Computed values

We ran r2SCAN on CoSbSe (Pbca, orthorhombic) and found that its formation energy is -0.3 eV/atom. We ran r2SCAN on δ-titanium(II) hydride and found that its formation energy is -0.5 eV/atom. In the lab, it shows a formation enthalpy of -140 kJ/mol. We ran r2SCAN on MgAl2SiAs4 (I-4, tetragonal) and found that its formation energy is -0.5 eV/atom. When MoAlGe2 (P42/mnm, tetragonal) is calculated with r2SCAN, the formation energy is 0.0 eV/atom.